formula; space group; theory; result; experimental value
Mn3Fe; Immm; DFT-r2SCAN; ΔEf 0.05 eV per atom; -
ZrMoO5; I4/mmm; r2SCAN+rVV10; ΔEf -2.63 eV per atom; -
SrY2O4; P-6; DFT-r2SCAN; "modulus of rigidity 64 GPa; E 162 GPa"; "SrY2O4 (Pnma): shear modulus = 64 GPa (polycrystal, 99% dense, ultrasonic pulse-echo); SrY2O4 (orthorhombic, Pnma): Young's modulus = 162 GPa"
Tl2MoO6; C2/c; DFT-r2SCAN; total magnetic moment per atom 0.00 μ_B/atom; -